We ran r2SCAN meta-GGA on CuHg2AlS4 (I-4, tetragonal) and found that its Pugh's ductility index (B/G) is 2.98, its longitudinal wave speed cL is 4.18 km s⁻¹, its transverse elastic wave velocity vt is 2.01 km s⁻¹, its Debye sound velocity vD is 2.26 km s⁻¹, its Debye temperature is 241 K and its minimum lattice contribution to the thermal conductivity is 0.58 W m⁻¹ K⁻¹. When Sr2AgO3 (Immm, orthorhombic) is calculated with r2SCAN meta-GGA, the Pugh's ductility index (B/G) is 1.94, the longitudinal wave speed cL is 5.32 km s⁻¹, the transverse elastic wave velocity vt is 2.94 km s⁻¹, the Debye sound velocity vD is 3.28 km s⁻¹, the Debye temperature is 390 K and the minimum lattice contribution to the thermal conductivity is 1.0 W m⁻¹ K⁻¹. We ran r2SCAN meta-GGA on Y2Pt3AgSi4 (P-4m2) (remark: metallic, and in good metals electrons carry most of the heat) and found that its Pugh's ductility index (B/G) is 2.68, its longitudinal wave speed cL is 4.96 km s⁻¹, its transverse elastic wave velocity vt is 2.47 km s⁻¹, its Debye sound velocity vD is 2.78 km s⁻¹, its Debye temperature is 319 K and its minimum lattice contribution to the thermal conductivity is 0.82 W m⁻¹ K⁻¹. We ran r2SCAN meta-GGA on Ba2CaAl2Ge2 (Immm, orthorhombic) (remark: metallic, and in good metals electrons carry most of the heat) and found that its Pugh's ductility index (B/G) is 1.61, its longitudinal wave speed cL is 3.99 km s⁻¹, its transverse elastic wave velocity vt is 2.33 km s⁻¹, its Debye sound velocity vD is 2.58 km s⁻¹, its Debye temperature is 248 K and its minimum lattice contribution to the thermal conductivity is 0.50 W m⁻¹ K⁻¹. When MgSnF6 (Fm-3m) is calculated with r2SCAN meta-GGA, the Pugh's ductility index (B/G) is 2.00, the longitudinal wave speed cL is 6.26 km s⁻¹, the transverse elastic wave velocity vt is 3.43 km s⁻¹, the Debye sound velocity vD is 3.82 km s⁻¹, the Debye temperature is 458 K and the minimum lattice contribution to the thermal conductivity is 1.2 W m⁻¹ K⁻¹. When SrLa2Rh4As4 (Pmmm) is calculated with r2SCAN meta-GGA (remark: metallic, and in good metals electrons carry most of the heat), the Pugh's ductility index (B/G) is 2.16, the longitudinal wave speed cL is 4.57 km s⁻¹, the transverse elastic wave velocity vt is 2.45 km s⁻¹, the Debye sound velocity vD is 2.73 km s⁻¹, the Debye temperature is 297 K and the minimum lattice contribution to the thermal conductivity is 0.70 W m⁻¹ K⁻¹. When La4SiSbSe2 (P2/m, monoclinic) is calculated with r2SCAN+rVV10 (remark: metallic, and in good metals electrons carry most of the heat), the Pugh's ductility index (B/G) is 1.74, the longitudinal wave speed cL is 4.41 km s⁻¹, the transverse elastic wave velocity vt is 2.51 km s⁻¹, the Debye sound velocity vD is 2.79 km s⁻¹, the Debye temperature is 266 K and the minimum lattice contribution to the thermal conductivity is 0.54 W m⁻¹ K⁻¹. We ran r2SCAN meta-GGA on tin(IV) oxide (SnO2) (Pbcn, orthorhombic) and found that its Pugh's ductility index (B/G) is 2.03, its longitudinal wave speed cL is 6.83 km s⁻¹, its transverse elastic wave velocity vt is 3.72 km s⁻¹, its Debye sound velocity vD is 4.15 km s⁻¹, its Debye temperature is 540 K and its minimum lattice contribution to the thermal conductivity is 1.5 W m⁻¹ K⁻¹. Experimentally, SnO2 (P42/mnm) has a mean speed of sound of 4.252 km/s (single crystal, Voigt-Reuss-Hill average of ultrasonic elastic constants). Experimentally, SnO2 (rutile, P42/mnm) has a longitudinal speed of sound of 7.02 km/s, a transverse speed of sound of 3.818 km/s (298 K, Hill average from single-crystal constants, ultrasonic pulse) and a Debye temperature of 554.8 K (298 K, from elastic constants, Hill average of measured single-crystal constants). When α-antimony dioxide is calculated with r2SCAN meta-GGA, the Pugh's ductility index (B/G) is 1.47, the longitudinal wave speed cL is 5.58 km s⁻¹, the transverse elastic wave velocity vt is 3.34 km s⁻¹, the Debye sound velocity vD is 3.69 km s⁻¹, the Debye temperature is 467 K and the minimum lattice contribution to the thermal conductivity is 1.2 W m⁻¹ K⁻¹. We ran r2SCAN meta-GGA on Ba6ZnRu2O12 (C2/m) and found that its Pugh's ductility index (B/G) is 2.16, its longitudinal wave speed cL is 5.00 km s⁻¹, its transverse elastic wave velocity vt is 2.68 km s⁻¹, its Debye sound velocity vD is 2.99 km s⁻¹, its Debye temperature is 356 K and its minimum lattice contribution to the thermal conductivity is 0.92 W m⁻¹ K⁻¹. We ran r2SCAN meta-GGA on UNiAl (P-62m, hexagonal) (remark: metallic, and in good metals electrons carry most of the heat) and found that its Pugh's ductility index (B/G) is 2.15, its longitudinal wave speed cL is 4.22 km s⁻¹, its transverse elastic wave velocity vt is 2.26 km s⁻¹, its Debye sound velocity vD is 2.52 km s⁻¹, its Debye temperature is 289 K and its minimum lattice contribution to the thermal conductivity is 0.72 W m⁻¹ K⁻¹. When Ra2ZnMoO6 (Fm-3m) is calculated with r2SCAN meta-GGA, the Pugh's ductility index (B/G) is 2.69, the longitudinal wave speed cL is 4.86 km s⁻¹, the transverse elastic wave velocity vt is 2.42 km s⁻¹, the Debye sound velocity vD is 2.72 km s⁻¹, the Debye temperature is 336 K and the minimum lattice contribution to the thermal conductivity is 0.93 W m⁻¹ K⁻¹. We ran r2SCAN meta-GGA on HoPd2Si (Pnma, orthorhombic) (remark: metallic, and in good metals electrons carry most of the heat) and found that its Pugh's ductility index (B/G) is 2.60, its longitudinal wave speed cL is 4.66 km s⁻¹, its transverse elastic wave velocity vt is 2.35 km s⁻¹, its Debye sound velocity vD is 2.63 km s⁻¹, its Debye temperature is 303 K and its minimum lattice contribution to the thermal conductivity is 0.78 W m⁻¹ K⁻¹. We ran r2SCAN meta-GGA on Mg2Au6Ga (P42/mnm, tetragonal) (remark: metallic, and in good metals electrons carry most of the heat) and found that its Pugh's ductility index (B/G) is 5.65, its longitudinal wave speed cL is 3.24 km s⁻¹, its transverse elastic wave velocity vt is 1.23 km s⁻¹, its Debye sound velocity vD is 1.39 km s⁻¹, its Debye temperature is 161 K and its minimum lattice contribution to the thermal conductivity is 0.48 W m⁻¹ K⁻¹. We ran r2SCAN meta-GGA on KNd(SO4)2 (P21/c) and found that its Pugh's ductility index (B/G) is 1.62, its longitudinal wave speed cL is 4.60 km s⁻¹, its transverse elastic wave velocity vt is 2.68 km s⁻¹, its Debye sound velocity vD is 2.97 km s⁻¹, its Debye temperature is 369 K and its minimum lattice contribution to the thermal conductivity is 0.97 W m⁻¹ K⁻¹. We ran r2SCAN meta-GGA on La2AgGa7 (P4mm) (remark: metallic, and in good metals electrons carry most of the heat) and found that its Pugh's ductility index (B/G) is 2.51, its longitudinal wave speed cL is 4.05 km s⁻¹, its transverse elastic wave velocity vt is 2.07 km s⁻¹, its Debye sound velocity vD is 2.31 km s⁻¹, its Debye temperature is 252 K and its minimum lattice contribution to the thermal conductivity is 0.61 W m⁻¹ K⁻¹.